Simulation summary

Calculations on AlPO4 (space group P2/c) with r2SCAN+D3(BJ)-ATM yield an average electronic part of the relative permittivity of 3.317 and a long-wavelength index of refraction (isotropic average) of 1.821. Experimentally, AlPO4 (P3221) has an electronic permittivity of 2.35 (along c, optical value quoted from Weber's handbook). Experimentally, AlPO4 (berlinite, hexagonal, P3121) has a refractive index of 1.529 (at 589 nm).
With DFT (PBEsol), we obtain for Na₂CaSnSTe₃ (space group Cm, #8) (+3% biaxial strain in (100), no Poisson relaxation) a calculated bandgap energy of 0.85 eV.
Calculations on RbIrS₂ (space group R-3m, #166) with HSE06 hybrid DFT yield a calculated lowest direct band-gap energy E_dir of 2.509 eV.
With DFT (PBEsol), we obtain for Hg3MgS4 (space group P-43m) (remark: without LO-TO splitting) a maximum zone-center phonon frequency (no LO-TO splitting) of 326 cm^-1.
Calculations on RuSi (ruthenium monosilicide) (space group P4/nmm, #129) (in the PtSi lattice) with DFT (PBEsol) yield a net magnetization of 0.12 μ_B/atom.
Calculations on hexagonal WSi2 (space group P6222) (-0.5% uniaxial strain along [1-100]) with sX-LDA yield a calculated bandgap energy of 0.26 eV. Measurements on WSi2 (hexagonal, P6222) find a band gap of 0.4 eV (film, from temperature dependence of resistivity, resistivity versus temperature).
With r2SCAN meta-GGA, we obtain for InBr₂I (space group P6₃/mmc, #194) a formation energy from the elements of -0.52 eV per atom.
With HSE06 hybrid DFT, we obtain for PbSiS2Se2 (space group C2) an average electron effective mass of 0.65 m0.